Compound & Space group & Functional & Remark & Calculated band gap [eV] & experiment \\
\hline
ZnAuMn & No. 62 & r²SCAN & - & 0.00 & - \\
Pt$_2$La$_2$Ca & No. 127 & GGA-PBE & - & 0.00 & - \\
O3-TiNaO$_2$ & - & HSE & - & 1.54 & - \\
Be$_4$Pt$_4$Ce & No. 137 & r²SCAN & - & 0.00 & - \\
Bi$_2$LuO$_4$I & No. 123 & HSE & - & 2.20 & - \\
TeOF$_2$ & No. 29 & r²SCAN+D4 & - & 3.91 & - \\
barium disulfide & No. 15 & DD-r²SCANH with spin-orbit coupling & - & 3.41 & BaS2 (C2/c): band gap 2.72 eV (nanostructure, diffuse reflectance) \\
HfLi$_2$TeO$_6$ & No. 146 & DD-r²SCANH with spin-orbit coupling & - & 6.38 & band gap 3.98 eV (powder) \\
Tl$_2$MgC$_2$O$_6$ & No. 148 & HSE & - & 3.58 & - \\
GdYbTh2Si8 & P6/mmm & r²SCAN & - & 0.00 & - \\
rubidium orthovanadate & No. 114 & r²SCAN & - & 4.36 & - \\
sodium orthogermanate & No. 114 & HSE & - & 4.66 & - \\
Tc$_2$LaKO$_6$ & No. 155 & r²SCAN & - & 1.44 & - \\
DyLiSe$_2$ & No. 166 & HSE & 4f levels left out & 2.26 & - \\
barium digermanide & No. 194 & r²SCAN & - & 0.00 & BaGe2 (orthorhombic, Pnma): band gap 1.0 eV \\
CuTiCl2F4 & I-4m2 & r²SCAN+U & - & 0.00 & - \\
Y$_3$N$_2$Br$_3$ & No. 12 & HSE & - & 3.04 & - \\
EuPaO4 & I41/amd & r²SCAN & - & 0.79 & - \\
cesium perchlorate & No. 216 & HSE & - & 7.23 & - \\
rhombohedral aluminum carbide & - & HSE & - & 2.15 & band gap 2.3 eV (single crystal, optical absorption) \\
magnesium alanate & No. 5 & vdW-DF-cx & - & 3.35 & - \\
Cu$_4$Na$_4$Se$_3$S & No. 99 & DD-r²SCANH with spin-orbit coupling & - & 1.59 & - \\
HfNI & Pmmn & r²SCAN+rVV10 & - & 2.06 & - \\
AlGaMgS$_4$ & No. 91 & HSEsol & - & 2.21 & - \\